Simulation summary

With rigid-ion Morse (force field), we obtain for rock-salt nickel monoxide ((001)-plane biaxial strain: +1%) (remark: not the ground state) a strain energy per atom of 2.095 meV/atom and a direction-averaged in-plane stress σ_ip (positive for tension) of 3.552 GPa.
With mBJ, we obtain for alpha-PbO2-type stannic oxide (No. 60) a calculated minimum vertical band gap of 2.938 eV. Measurements on SnO2 (Pbcn) find a band gap of 3.74 eV (film, optical transmission).
With HSE06@PBE, we obtain for ordered Zn₀.₅Hg₀.₅S₀.₇₅Se₀.₂₅ (No. 25) (uniaxial strain ∥ [100]: -1.6%) a calculated bandgap of 1.21 eV.
Calculations on Ti₂LaKO₆ (No. 38) (at 4 GPa) with DFT (r2SCAN) yield a volume of 11.7 Å³/atom.